Experiment gives unstrained TiGe2 (Fddd) a volume of 15.97 Å³/atom (diffraction). TiSi2-type titanium digermanide (biaxially strained by -0.5% in the (001) plane) was studied in HSE, where its cell volume per atom equals 16 Å³/atom.
As measured, LiInO2 (I41/amd) has a = 4.3, c = 9.32 Å (tetragonal α-LiFeO2 structure). Within r²SCAN, lithium indium oxide in No. 141 is found to have a unit cell dimension a of 4.333 Å, a c lattice constant of 9.291 Å, a density ρ of 5.854 g/cm3 and a mean distance to the closest neighbouring atom of 2.171 Å.
When TaB2 (P6/mmm) is measured, the formation enthalpy is -209.3 kJ/mol (298 K). Within DFT-LDA, TaB2 in R-3m is found to have a ΔH_f of -0.3 eV/atom.
As4B3Sb in No. 115 was studied in GGA-PBEsol (remark: without LO-TO splitting), where its highest optical phonon frequency at Γ equals 722 cm^-1.
Ge7Si4Sn3 in No. 160 was studied in r²SCAN (remark: without LO-TO splitting), where its highest optical phonon frequency at Γ equals 394 cm^-1.
AgRbS in No. 194 was studied in r²SCAN, where its directionally averaged hole effective mass (harmonic mean) equals 0.244 m0.
ordered PbSe0.5S0.25Te0.25 in No. 8 (+2% uniaxial deformation along [001], cell otherwise fixed) was studied in GFN1-xTB (tight binding), where its min. optical phonon freq. at Γ (imag. as negative) equals 25.77 cm^-1.
Within r²SCAN, ordered CaS0.25Se0.75 in No. 123 is found to have a cell volume per atom of 26 Å³/atom.